According to a Pourbaix diagram (r2SCAN, with tabulated energies of ions and oxides), Mg2Ni3GaO8 in R3m (pH: 14) has an aqueous decomposition free energy ΔG$_{pbx}$ at 1.6 V and pH 14 of 0.09 eV/atom, an atomic fraction lost to dissolution or gas evolution at pH 14 and 1.6 V (excluding O and H) of 17 % and a volume ratio of oxygen-containing solid products to the parent phase at pH 14 and 1.6 V of 1.3.